PBEsol+D3(BJ) gives SrBiSbO6 in P312 a formation energy of -1.6 eV/atom.
PBEsol gives a neutral vacant carbon site (Va_C) in rhombohedral Ti2CN in R-3m (28 atoms per supercell, pure elements as reference) a formation energy of 0.8 eV.
PW91 gives the (110) surface plane of B2 CoHf (thickness t = 4.5 Å) a work function of 3.5 eV.
BLYP gives the (0001) surface of Cu3Sn in P63/mmc (4.2 Å film) a density of states within about 0.2 eV of the Fermi level of 0.467 states/eV per atom.
SevenNet-l3i5 (machine-learned potential) predicts that cubic KCsSiF6 in F-43m has a formation energy of -3.2 eV/atom.
r2SCAN+D3(BJ)-ATM predicts that monoclinic Mo2Re2S3Se2Te3 in Cm has a density of states within about 0.4 eV of the Fermi level of 0.396 states/eV per atom.
PBEsol predicts that the (11-20) surface plane of hexagonal In2CO in P-6m2 (thickness t = 5.8 Å) (remark: doubtful) has a density of states within about 0.2 eV of the Fermi level of 0.101 states/eV per atom.
PBE gives trigonal WSiC2 in P3m1 a density of states within about 0.4 eV of the Fermi level of 0.294 states/eV per atom.
PBE+D3(BJ) gives a neutral antimony-on-selenium antisite defect (Sb_Se) (next to 3 Sb) in rhombohedral BiSbSe3 in R3m (35-atom supercell at -0.5% (0001) epitaxial strain) a mean outward shift of the defect site's first shell of neighbours of -0.062 Å and a largest shift of a host atom of 0.114 Å.
PBEsol gives cubic SnTiBa2O6 in Fm-3m a static dielectric constant of 30.
r²SCAN gives the (010) surface plane of monoclinic HgCd2S2Se in Cm (thickness t = 6.2 Å) a surface energy of 0.4 J/m2.
WC predicts that the (110) surface plane of CsCl-type RuSi (thickness t = 12.5 Å) has a work function of 5.0 eV.
MACE-MPA-0 (machine-learned potential) gives In2AsO5 in P-1 a bulk modulus of 82 GPa.
PBE predicts that the (100) surface of YScInN3 in Imm2 (10.0 Å film) has a mean distance to the nearest neighbour of 2.171 Å, a distance between the film's outermost nuclei of 8.446 Å and a shortest distance between two atoms of 2.052 Å.
r2SCAN+D3(BJ) predicts that a sheet of As2S3 in P-1 (1 layer) has an electron affinity of 3.4 eV.
PBE+D3 predicts that the (100) surface of MgZnO2 in Pmn21 (5.0 Å film) has an ionization potential of 5.8 eV.
PET-OMAD-S (machine-learned potential) gives neutral hydrogen at an interstitial site (H_i) in trigonal Hg3SeTe2 in P3m1 (24 atoms per supercell, pure elements as reference) a formation energy of 0.4 eV.
Experiment gives LiGaO2 (Pna21) an optical gap of 5.6 eV (at an unstated temperature, on a sample made by ion exchange). HSE06 gives LiGaO2 in I41/amd a calculated smallest direct gap of 5.525 eV.
PBEsol predicts that the (10-10) surface plane of trigonal VZr2N3 in P-3m1 (thickness t = 5.4 Å) (remark: doubtful) has a surface energy of 2.4 J/m2.
r²SCAN predicts that orthorhombic AlCuTi2 in Pmmm has a lattice constant a of 2.904 Å, a lattice constant b of 3.879 Å, a lattice constant c of 5.340 Å, a density of 5.143 g/cm³, a mean distance to the nearest neighbour of 2.641 Å and a shortest distance between two atoms of 2.613 Å.
PBEsol predicts that a (110) slab of InAs (approximately 9 Å thick, with N on the outermost As sites) has an electron affinity of 4.7 eV.
r²SCAN predicts that a neutral C vacancy (site 3 of 4) in GeSi4C4Sn in P3m1 (30-atom cell) has a mean outward shift of the defect site's first shell of neighbours of -0.195 Å and a largest shift of a host atom of 1.039 Å.
PBEsol predicts that MgZn3Ge4O12 in C2 has a mean distance from Mg to its 6 nearest neighbours of 2.084 Å and a mean distance from Zn to its 6 nearest neighbours of 2.125 Å.
PBEsol predicts that monoclinic PtNi4Ti4GeSi2 in Pm (remark: doubtful: the average over energy may be far from the value at the Fermi level itself, and can even change the other way) has a density of states within about 0.4 eV of the Fermi level of 0.719 states/eV per atom.
r²SCAN gives the (100) surface plane of monoclinic Ni3Fe2 in C2/m (thickness t = 10.6 Å) a work function of 4.4 eV.
MACE-MPA-0 (machine-learned potential) predicts that monoclinic Nb6C5 has a formation energy of -0.6 eV/atom.
PBEsol gives BaSr3 in Fm-3m a density of states within about 0.4 eV of the Fermi level of 1.371 states/eV per atom, a shear modulus (Hill average) of 6.50 GPa, a Young's modulus (Hill average) of 16.45 GPa, an energy of mixing from Ba and Sr in the Im-3m structure of 4.795 meV/atom and a Poisson's ratio (Hill average) of 0.267.
PBEsol predicts that a (11-20) slab of ordered In0.5Ga0.5N (about 8 Å thick, orientation given in the ordered crystal's axes, with bismuth in place of the outermost indium) has a mean distance to the nearest neighbour of 1.969 Å, a height between the outermost atoms of 7.469 Å and a distance from a replaced site to the nearest atom of the rest of the film of 2.173 Å.
LDA predicts that the (10-10) surface plane of hexagonal VAlC2 in P6_3mc (thickness t = 8.6 Å) has an electron affinity of 5.4 eV.
PBEsol predicts that a neutral vacant gadolinium site (Va_Gd) in cubic Fe4ScGd in F-43m (calculated in a cell of 24 atoms) (remark: not the ground state) has a mean outward shift of the defect site's first shell of neighbours of -0.082 Å and a largest shift of a host atom of 0.378 Å.
r²SCAN predicts that monoclinic Al12Sb3PAs8 in Cm (remark: doubtful) has an electron effective mass of 0.34 m_e.
MACE-MPA-0 (machine-learned potential) gives orthorhombic GaNiPdAs in Pmn2_1 a lowest optical phonon at the zone centre (negative if imaginary) of 71.47 cm⁻¹.